We ran DFT-r2SCAN on Th2Pt5In4 in P3m1, trigonal and found that its magnetic moment per atom is 0.00 Bohr magnetons per atom.
When CoTiVS4 in P-1, triclinic is calculated with DFT-r2SCAN, the crystallographic density D_x is 4.13 g/cm³, the E_compound − E_competing phases is 6 meV atom⁻¹ and the cohesive energy is 4.89 eV/atom.
When CsPd3O4 in P4/mmm is calculated with DFT-r2SCAN, the average volume per atom is 19.8 Å3/atom.
We ran DFT-r2SCAN on Ca2MnAlAsO3 in P4/nmm, tetragonal and found that its average volume per atom is 13.7 Å3/atom.
When NaZnZr2F11 in C2/m, monoclinic is calculated with DFT-r2SCAN, the magnetic moment per atom is 0.00 Bohr magnetons per atom.
We ran DFT-r2SCAN on Sr2CdF6 in P-62m, hexagonal and found that its formation energy per atom is -3.61 eV/atom.
When BiTeCl (P63mc) is measured, the band gap is 0.7 eV (polar hexagonal layered, optical spectroscopy). We ran HSE06+D3 on BiTeCl in P63mc and found that its calculated smallest direct gap is 1.72 eV, its calculated electronic band gap E_g with SOC included is 0.67 eV, its crystallographic density D_x is 6.60 g/cm³ and its E_compound − E_competing phases is -2 meV atom⁻¹.
In experiments on NaCl (Fm-3m), the band gap is 8.5 eV. When NaCl in P42/mnm is calculated with DFT-r2SCAN, the calculated smallest direct gap is 5.51 eV.
We ran DFT-HSE06 on RbCu2TaTe4 in Ama2, orthorhombic and found that its calculated smallest direct gap is 1.79 eV.
When NiMn2PN4 in Cm, monoclinic is calculated with DFT-r2SCAN, the crystallographic density D_x is 5.08 g/cm³, the E_compound − E_competing phases is 89 meV atom⁻¹ and the cohesive energy is 4.63 eV/atom.
We ran DFT-r2SCAN on V4SnTe in I4mm, tetragonal and found that its average volume per atom is 18.3 Å3/atom.
Experiment gives LiNbO3 (R3c) a smallest direct gap of 3.8 eV (single crystal, optical absorption) and a density of 4.64 g/cm³ (trigonal 3m, single crystal). We ran DFT-HSE06 on ferroelectric LiNbO3 in R3c, rhombohedral and found that its calculated smallest direct gap is 5.16 eV, its crystallographic density D_x is 4.66 g/cm³ and its E_compound − E_competing phases is -27 meV atom⁻¹.
When CsMgFeS3 in C2/m, monoclinic is calculated with r2SCAN+rVV10, the average volume per atom is 27.1 Å3/atom.
When Zr5Os4Cu in P4/nmm, tetragonal is calculated with DFT-r2SCAN, the average volume per atom is 17.5 Å3/atom.
In the lab, HBO2 (P21/c) shows a volume of 8.79 Å³/atom (183 K, diffraction). We ran DFT-r2SCAN on HBO2 in Cc, monoclinic and found that its average volume per atom is 6.9 Å3/atom.
Experimentally, CaCO3 (R-3c) has a volume of 12.27 Å³/atom (diffraction). We ran DFT-r2SCAN on CaCO3 in P4_1, tetragonal and found that its average volume per atom is 12.2 Å3/atom.
We ran r2SCAN+U on VO(AsO4) in P1, triclinic and found that its formation energy per atom is -1.82 eV/atom.
In the lab, Mn0.5Cr0.5O2 (alloy, orthorhombically distorted rutile, CaCl2 type, Pnnm) shows a saturation moment per atom of 0.107 μB. When MnCrO4 in Cmmm, orthorhombic is calculated with DFT-r2SCAN, the magnetic moment per atom is 0.00 Bohr magnetons per atom.
We ran DFT-r2SCAN on Zr2As in C2/m, monoclinic and found that its average volume per atom is 20.4 Å3/atom.
We ran DFT-r2SCAN on KNi2S2 in I4/mmm, tetragonal (remark: the magnetic order is undecided) and found that its magnetic moment per atom is 0.56 Bohr magnetons per atom.
When Be4AlC2N in P3m1, trigonal is calculated with the RPA on formation and cohesion (on PBEsol's orbitals), the energy of formation from the elements within the RPA is -0.58 eV/atom and the RPA cohesive energy is 4.92 eV/atom.
We ran DFT-r2SCAN on LuZrHgGa2 in P4/mbm, tetragonal (treated as non-magnetic) and found that its shear modulus is 46 GPa and its Young's modulus is 119 GPa.
When CsGaO2 in I-42d is calculated with DFT-PBEsol, the calculated smallest direct gap is 3.19 eV.
When PI3 in P63 is calculated with DFT-HSE06, the calculated E_gap is 2.82 eV.
We ran DFT-r2SCAN on Na4GeS4 in P-42_1c, tetragonal and found that its formation energy per atom is -1.14 eV/atom.
In the lab, ZnTa2O6 (Pbcn) shows a volume of 11.32 Å³/atom (diffraction). When tri-alpha-PbO2-type ZnTa2O6 is calculated with DFT-r2SCAN, the average volume per atom is 11.3 Å3/atom.
When BeMnAl2O6 in P-1 is calculated with r2SCAN+U, the formation energy per atom is -2.83 eV/atom.
We ran r2SCAN linear response, Monte Carlo on CsMo2F7 in P4/mmm, tetragonal and found that its Néel point calculated by the linear-response method is 237 K.
We ran DFT-HSE06 on CsNaTe in P4/nmm, tetragonal and found that its magnetic moment per atom is 0.00 Bohr magnetons per atom.
As measured, BaSrTiO4 (phase not stated) has a formation enthalpy of -2276.1 kJ/mol. We ran DFT-r2SCAN on BaSrTiO4 in C2/m, monoclinic and found that its formation energy per atom is -3.27 eV/atom.
When WBe4C3 in P6_3/mmc, hexagonal is calculated with DFT-r2SCAN, the magnetic moment per atom is 0.00 Bohr magnetons per atom.
We ran r2SCAN+U+rVV10 fit to orders, Monte Carlo on AgPdMoCl6 in P2_12_12, orthorhombic (transition: Néel) and found that its T_N from exchange constants fitted to spin-configuration energies is 342 K.